## N$_{7}$Nb$_{6}$Ta (P$\bar{6}$m2), (0001) in-plane biaxial strain of +2.4%, no out-of-plane cell relaxation
DFT (PBE) results
mean nearest-neighbor separation: 2.265 angstrom
smallest first-neighbour distance of niobium: 2.265 angstrom
maximum first-shell Nb–neighbour separation r$_{max}$: 2.276 angstrom

## Au$_{2}$BaO$_{4}$Pb (C2/m), (001) in-plane biaxial strain of +1.5%, no out-of-plane cell relaxation
DFT (PBE) results
mean nearest-neighbor separation: 2.118 angstrom
smallest first-neighbour distance of barium: 2.675 angstrom
maximum first-shell Ba–neighbour separation r$_{max}$: 2.800 angstrom

## La$_{3}$LuO$_{6}$ (Pm), shear strain of +5.4% between the [001] and [010] directions
DFT (PBE) results
mean nearest-neighbor separation: 2.295 angstrom
smallest first-neighbour distance of lutetium: 2.156 angstrom
maximum first-shell Lu–neighbour separation r$_{max}$: 2.426 angstrom

## S$_{2}$Se$_{2}$SnZr, nanosheet, strained +1% along both in-plane axes
DFT (PBE) results
mean nearest-neighbor separation: 2.640 angstrom
vertical height h between the lowest and highest atoms: 3.200 angstrom
smallest first-neighbour distance of zirconium: 2.579 angstrom
maximum first-shell Zr–neighbour separation r$_{max}$: 2.786 angstrom

## AlC$_{2}$Nb (P6$_{3}$mc), with the lattice vectors of GaNbC$_{2}$
DFT (PBEsol) results
mean nearest-neighbor separation: 2.031 angstrom
average distance from the Al site to its 4 nearest neighbors: 2.067 angstrom

## Al$_{2}$BaHfO$_{6}$ (P4/mmm), with the lattice vectors of BaFe$_{2}$HfO$_{6}$
DFT (PBE) results
mean nearest-neighbor separation: 2.033 angstrom
average distance from the Al site to its 6 nearest neighbors: 1.917 angstrom

## tetragonal lead titanate (P4mm)
DFT (PBEsol) results
mean nearest-neighbor separation: 1.991 angstrom
a: 3.862 angstrom
shortest Pb nearest-neighbor distance: 2.493 angstrom
observed: a = 3.904, c = 4.157 Å (295 K, experimental ambient value quoted from Joseph et al.)

## Fe$_{3}$C (iron carbide) (Pnma), (001) in-plane biaxial strain of -2.4%, no out-of-plane cell relaxation
DFT (PBEsol) results
mean nearest-neighbor separation: 1.932 angstrom
smallest first-neighbour distance of iron: 1.921 angstrom
maximum first-shell Fe–neighbour separation r$_{max}$: 1.944 angstrom

## C$_{3}$Nb$_{2}$Ta (Immm), shear strain of +3% between the [010] and [100] directions
DFT (r2SCAN) results
mean nearest-neighbor separation: 2.230 angstrom
smallest first-neighbour distance of niobium: 2.238 angstrom
maximum first-shell Nb–neighbour separation r$_{max}$: 2.250 angstrom

## I$_{2}$Te$_{2}$Zr, nanosheet, with the lattice vectors of ThTe$_{2}$I$_{2}$
DFT (r2SCAN) results
mean nearest-neighbor separation: 2.896 angstrom
vertical height h between the lowest and highest atoms: 4.634 angstrom
average distance from the Zr site to its 8 nearest neighbors: 3.081 angstrom

## tetragonal NaGaTe2 (I4/mcm), constrained to the AgGaTe2 lattice
DFT (PBEsol) results
mean nearest-neighbor separation: 2.836 angstrom
average distance from the Na site to its 6 nearest neighbors: 3.016 angstrom

## Sr2MgMoO6 (I4/m), +2.4% uniaxial strain along [100], other dimensions held
DFT (PBEsol) results
mean nearest-neighbor separation: 2.067 angstrom
smallest first-neighbour distance of molybdenum: 1.917 angstrom
maximum first-shell Mo–neighbour separation r$_{max}$: 1.923 angstrom

## RbMg2AsSe (I-4m2), on the lattice of RbCd2AsSe
DFT (r2SCAN) results
mean nearest-neighbor separation: 2.728 angstrom
average distance from the Mg site to its 3 nearest neighbors: 2.627 angstrom

## GaPtRe$_{2}$ (Pmmm), with the lattice vectors of Mn$_{2}$PtGa
DFT (PBEsol) results
mean nearest-neighbor separation: 2.577 angstrom
average distance from the Re site to its 12 nearest neighbors: 2.676 angstrom

## GaMg$_{14}$Sb (P$\bar{6}$m2)
DFT (PBE) results
remark: doubtful: the k-mesh, or the interpolation on it, may be too coarse
mean nearest-neighbor separation: 3.107 angstrom
a: 6.395 angstrom
length of lattice vector c: 10.15 angstrom

## ordered Ta$_{0.2}$Nb$_{0.8}$ (Fmmm), with the lattice vectors of TaMo$_{4}$
DFT (PBE) results
mean nearest-neighbor separation: 2.742 angstrom
average distance from the Nb site to its 8 nearest neighbors: 2.759 angstrom

## Al$_{2}$LaO$_{6}$Y (P4/mmm), with the lattice vectors of LaYSc$_{2}$O$_{6}$
DFT (r2SCAN) results
mean nearest-neighbor separation: 2.157 angstrom
average distance from the Al site to its 6 nearest neighbors: 2.013 angstrom

## Co$_{4}$Fe$_{5}$Ni$_{3}$Pt$_{2}$ (P4mm), uniaxially strained by +3% along [001], zero transverse strain
DFT (PBE) results
mean nearest-neighbor separation: 2.486 angstrom
smallest first-neighbour distance of platinum: 2.670 angstrom
maximum first-shell Pt–neighbour separation r$_{max}$: 3.100 angstrom

## C$_{5}$Ge$_{3}$Si$_{4}$Sn$_{4}$ (P3m1), (10$\bar{1}$0) in-plane biaxial strain of +2.25%, no out-of-plane cell relaxation
rev-vdW-DF2 results
mean nearest-neighbor separation: 2.116 angstrom
smallest first-neighbour distance of germanium: 2.297 angstrom
maximum first-shell Ge–neighbour separation r$_{max}$: 2.766 angstrom

## CoNiW$_{2}$ (P4/mmm), with the lattice vectors of Fe$_{2}$CoNi
DFT (PBEsol) results
mean nearest-neighbor separation: 2.426 angstrom
average distance from the W site to its 14 nearest neighbors: 2.588 angstrom

## ZrTaWSi6 (P2), +1.5% uniaxial strain along [010], other dimensions held
DFT (PBEsol) results
mean nearest-neighbor separation: 2.582 angstrom
smallest first-neighbour distance of tungsten: 2.588 angstrom
maximum first-shell W–neighbour separation r$_{max}$: 2.818 angstrom

## rock-salt sodium chloride, uniaxially strained by +3% along [111], zero transverse strain
DFT (PBEsol) results
mean nearest-neighbor separation: 2.825 angstrom
smallest first-neighbour distance of chlorine: 2.825 angstrom
maximum first-shell Cl–neighbour separation r$_{max}$: 2.825 angstrom

## SnTe$_{6}$Zr$_{2}$ (P$\bar{3}$m1), with the lattice vectors of SnPt$_{2}$Te$_{6}$
rev-vdW-DF2 results
mean nearest-neighbor separation: 2.863 angstrom
average distance from the Zr site to its 6 nearest neighbors: 2.861 angstrom

## Br$_{2}$MnO$_{2}$Ti (Pmm2), (001) in-plane biaxial strain of +2%, no out-of-plane cell relaxation
rev-vdW-DF2 results
mean nearest-neighbor separation: 2.197 angstrom
smallest first-neighbour distance of oxygen: 1.953 angstrom
maximum first-shell O–neighbour separation r$_{max}$: 2.124 angstrom

## Ag$_{3}$Cu$_{9}$Sn$_{4}$ (Pm), uniaxially strained by +4.5% along [001], zero transverse strain
DFT (PBE) results
mean nearest-neighbor separation: 2.700 angstrom
smallest first-neighbour distance of tin: 2.718 angstrom
maximum first-shell Sn–neighbour separation r$_{max}$: 3.196 angstrom

## ordered InP$_{0.25}$As$_{0.25}$Sb$_{0.5}$ (P3m1), (0001) in-plane biaxial strain of -2.25%, no out-of-plane cell relaxation
DFT (r2SCAN) results
mean nearest-neighbor separation: 2.649 angstrom
smallest first-neighbour distance of indium: 2.542 angstrom
maximum first-shell In–neighbour separation r$_{max}$: 2.811 angstrom

## rock-salt MgS (Fm-3m), +2.25% biaxial strain in the (111) plane, other dimensions held
DFT (PBEsol) results
mean nearest-neighbor separation: 2.628 angstrom
smallest first-neighbour distance of magnesium: 2.628 angstrom
maximum first-shell Mg–neighbour separation r$_{max}$: 2.628 angstrom

## Ge$_{2}$LaPd$_{2}$ (I4/mmm), with the lattice vectors of LaNi$_{2}$Ge$_{2}$
DFT (r2SCAN) results
mean nearest-neighbor separation: 2.567 angstrom
average distance from the Pd site to its 4 nearest neighbors: 2.456 angstrom

## Ag$_{2}$H$_{2}$OSe (Pm), shear strain of +4.5% between the [010] and [100] directions
DFT (PBEsol) results
mean nearest-neighbor separation: 1.566 angstrom
smallest first-neighbour distance of silver: 2.170 angstrom
maximum first-shell Ag–neighbour separation r$_{max}$: 2.366 angstrom

## IrO$_{4}$Pt (Cmmm), uniaxially strained by +2% along [100], zero transverse strain
DFT (PBE) results
mean nearest-neighbor separation: 2.005 angstrom
smallest first-neighbour distance of oxygen: 1.977 angstrom
maximum first-shell O–neighbour separation r$_{max}$: 2.040 angstrom

## antifluorite sodium oxide, (110) in-plane biaxial strain of +2.4%, no out-of-plane cell relaxation
DFT (PBEsol) results
mean nearest-neighbor separation: 2.414 angstrom
smallest first-neighbour distance of sodium: 2.414 angstrom
maximum first-shell Na–neighbour separation r$_{max}$: 2.451 angstrom

## SnGe2Se2Te (P3m1), +1.5% uniaxial strain along [11-20], other dimensions held
DFT (PBE) results
mean nearest-neighbor separation: 2.803 angstrom
smallest first-neighbour distance of tellurium: 2.847 angstrom
maximum first-shell Te–neighbour separation r$_{max}$: 2.854 angstrom